## K₆Mn₂O₅ (P4₂/mnm, no. 136)
PBE+U results
energy of formation: -1.53 eV/atom

## InS (Fm-3m, no. 225)
PBE+D3(BJ) results
density of states within about 0.2 eV of the Fermi level: 0.493 states/eV per atom
mean Fermi velocity: 7.711 10⁵ m/s

## Co₃Ta₂Ti (P-3, no. 147)
GGA-PBE results
volume: 13.9 Å³/atom

## NbS₂Te₂W (P-6m2, no. 187)
LDA results
remark: doubtful: it includes the strain energy of another functional's geometry
energy of formation: -0.64 eV/atom

## Mg₂Sb₂Yb (P-3m1, no. 164)
GGA-PBEsol results
volume: 27.4 Å³/atom
experimental value: volume = 28.24 Å³/atom (diffraction)

## cubic O₃PbTi
LDA results
volume: 11.7 Å³/atom
experimental value: O3PbTi (P4mm): volume = 12.66 Å³/atom (90 K, diffraction)

## AlB2-type ScZn₂, at 3 GPa
GGA-PBEsol results
lowest optical phonon at the zone centre (negative if imaginary): 118.0 cm⁻¹

## Hf3Zr3N4O6 (Cm)
GGA-PBE results
computed smallest direct gap: 2.995 eV

## AlGa₂O₆Sc (R3, no. 146)
LAK results
computed smallest direct gap: 4.896 eV

## BaF₄Fe (Cmc2₁, no. 36), no spin
GGA-PBE results
lattice constant a: 4.139 Å
lattice constant b: 14.65 Å
lattice constant c: 5.854 Å
density: 5.037 g/cm³
mean distance to the nearest neighbour: 2.090 Å
experimental value: BaF4Fe (Cmc21): a = 4.24 Å (on the paper's own axes), density = 4.74 g/cm³

## CrO₃V (R3c, no. 161)
GGA-PBEsol results
density of states within about 0.2 eV of the Fermi level: 0.507 states/eV per atom
spin polarisation near the Fermi level: -100 %
largest spin moment on one atom: 2.469 μB

## NiPt (R-3m, no. 166)
AM05 results
density of states within about 0.2 eV of the Fermi level: 1.500 states/eV per atom
mean Fermi velocity: 3.332 10⁵ m/s
spin polarisation near the Fermi level: -65.76 %
largest spin moment on one atom: 0.808 μB
experimental value: Ni0.5Pt0.5 (alloy, Fm-3m): ordered moment = 0.28 μB (for Ni, magnetic diffuse neutron scattering)

## ZrNbGe4 (F222), on the lattice of TiNbGe4
r²SCAN+rVV10 results
density of states within about 0.2 eV of the Fermi level: 0.276 states/eV per atom

## Bi₂Rb₃ (C2/c, no. 15)
r²SCAN results
remark: doubtful: it includes the strain energy of another functional's geometry
energy of formation: -0.46 eV/atom

## CaNi₄O₈ (R-3m, no. 166)
PW91 results
remark: doubtful
density of states within about 0.4 eV of the Fermi level: 0.486 states/eV per atom
spin polarisation near the Fermi level: 42.81 %

## AlLa₂O₆Ru (P4/mmm, no. 123)
GGA-PBE results
density of states within about 0.2 eV of the Fermi level: 0.358 states/eV per atom

## SnO, sheet, +4% biaxial strain in its plane
r²SCAN results
lowest optical phonon at the zone centre (negative if imaginary): 101.7 cm⁻¹

## Cl₂I₂MnPb, isolated sheet, +2.4% biaxial strain in its plane
HSE03 results
largest spin moment on one atom: 4.559 μB

## Co₈Ta₃Ti (P3m1, no. 156)
LDA results
lattice constant a: 4.642 Å
lattice constant c: 7.572 Å
density: 12.48 g/cm³
mean distance to the nearest neighbour: 2.438 Å

## AlGeNd (I4₁md, no. 109), +2.4% biaxial strain in the (001) plane
LDA results
lattice constant a: 4.263 Å
lattice constant c: 14.36 Å
density: 6.208 g/cm³
mean distance to the nearest neighbour: 2.667 Å
shortest distance from Nd to its first shell of neighbours: 3.187 Å
longest distance from Nd to its first shell of neighbours: 3.252 Å
experimental value: unstrained AlGeNd (tetragonal LaPtSi type, I41md): a = 4.226, c = 14.604 Å (20 K, neutron powder diffraction)

## GeSeTe₅V₃ (Fmm2, no. 42), +3% shear strain between [010] and [001]
GGA-PBE results
hole mass (harmonic mean over directions): 2.280 m_e
energy relative to the unstrained cell: 4.393 meV/atom
shear stress: 2.239 GPa

## BaO₆Zr₃ (P4/mmm, no. 123)
GGA-PBE results
volume: 14.4 Å³/atom

## InGa7P8 (P3m1), +3% biaxial strain in the (0001) plane
LDA results
mean electron mass: 0.16 m_e

## CoCu (C2/m), +1.6% uniaxial strain along [100], other dimensions held
GGA-PBE results
net moment: 0.80 μB/atom

## ordered In₀.₅Ga₀.₅SbN₂ (Pm, no. 6)
LDA results
computed band gap: 0.00 eV

## GeTi2O6 (C2)
GGA-PBEsol results
static permittivity: 7.2

## Pd3Sn (Pmmn)
GGA-PBE results
energy of formation: -0.41 eV/atom

## CN₂Nb₂Ta (P-6m2, no. 187)
LDA results
volume: 10.7 Å³/atom

## LaTaO4 (Cmc21), -3.6% biaxial strain in the (001) plane
PBE0@PBE results
computed band gap: 6.32 eV

## ordered ZnSe₀.₅Te₀.₅ (P-4m2, no. 115), +1% uniaxial strain along [110]
GGA-PBE results
volume: 26.6 Å³/atom

## GeSi₅ (Cm, no. 8), +1.2% biaxial strain in the (001) plane
GFN1-xTB (tight binding) results
volume: 24.4 Å³/atom

## CaH4MgO4, sheet, on the lattice of CaH4CdO4
r²SCAN results
ionization energy: 5.09 eV